Simulation summary

We ran SevenNet-l3i5 (machine-learned potential) on ordered TiGe$_{0.5}$Si$_{0.5}$ (P4/mmm) (at 8 GPa) and found that its atomic volume is 14.2 Å3/atom.

We ran hybrid DFT (HSE06) on cubic calcium titanate and found that its calculated E$_{g}$ is 3.38 eV. Experimentally, CaTiO3 (orthorhombic perovskite, Pnma) has a band gap of 3.62 eV (powder, 300 K, UV-vis diffuse reflectance).

We ran DFT (PBE) on ScNi$_{2}$In$_{2}$ (P4/nmm) and found that its highest spin moment of any atom is 0.000 μ_B.

We ran MACE-MPA-0 (machine-learned potential) on ordered TiGa$_{0.75}$Al$_{0.25}$ (Pmmm) and found that its Voigt–Reuss–Hill shear modulus is 70.95 GPa and its Young's modulus (Voigt–Reuss–Hill average) is 178.5 GPa.

When wurtzite silicon carbide is calculated with DFT (PBE), the length of lattice vector a is 3.092 Å, the c-axis length is 5.074 Å, the density is 3.170 g/cm3, the mean nearest-neighbour (NN) spacing is 1.893 Å, the shortest C–X distance (X in the first shell) is 1.893 Å and the maximum first-shell bond length around carbon is 1.907 Å. In the lab, SiC (P63mc) shows a = 3.076, c = 5.048 Å (2H) and a density of 3.2 g/cm³ (2H wurtzite, single crystal, X-ray density, X-ray diffraction).

We ran PBE+D3(BJ) on AlB$_{3}$N$_{3}$P (P3m1) and found that its ΔH$_{f}$ is -0.79 eV atom⁻¹.

We ran DFT (LDA) on 3R-molybdenum disulphide (R3m) (ε_[11$\bar{2}$0] = +1.6%, uniaxial) and found that its atomic volume is 17.0 Å3/atom. As measured, unstrained MoS2 (R3m) has a volume of 17.73 Å³/atom (diffraction).

We ran r²SCAN+rVV10 on Ge2Sc2Se5 (P-3m1) and found that its calculated E$_{g}$ is 0.96 eV.

We ran PBE+D3(BJ) on ordered AlSe$_{0.5}$S$_{0.5}$ (P$\bar{6}$m2) ((0001) biaxial strain, ε = -0.8%) and found that its strain along the (0001) plane normal is 0.417 %.

When HfTiZr$_{2}$S$_{8}$ (C222) is calculated with PET-OMat-S (machine-learned potential), the atomic volume is 23.4 Å3/atom.

When VNCl (Cmmm) (at 6 GPa) is calculated with hybrid DFT (HSE06), the net magnetization is 0.19 μB/atom.

When Fe$_{2}$Co$_{3}$Ni (P3m1) ((11$\bar{2}$0) biaxial strain, ε = +3%) is calculated with DFT (PBE), the net magnetization is 1.82 μB/atom.

We ran LAK on Pb$_{2}$ZrGeO$_{6}$ (Amm2) (Amm2 atomic arrangement with 50% mixed pairs) and found that its calculated E$_{g}$ is 2.85 eV.

When AuTe2I (Pmma) (-0.8% uniaxial strain along [010]) is calculated with DFT (PBEsol), the strain energy is 0.440 meV/atom and the uniaxial tensile stress (negative in compression) is -0.623 GPa.

We ran revPBE on GeSiO$_{3}$ (Pm$\bar{3}$m) and found that its atomic volume is 9.6 Å3/atom.

We ran DFT (PBEsol) on CoAuIn$_{2}$ (Cmmm) ((100) biaxial strain, ε = +3%) and found that its calculated E$_{g}$ is 0.00 eV.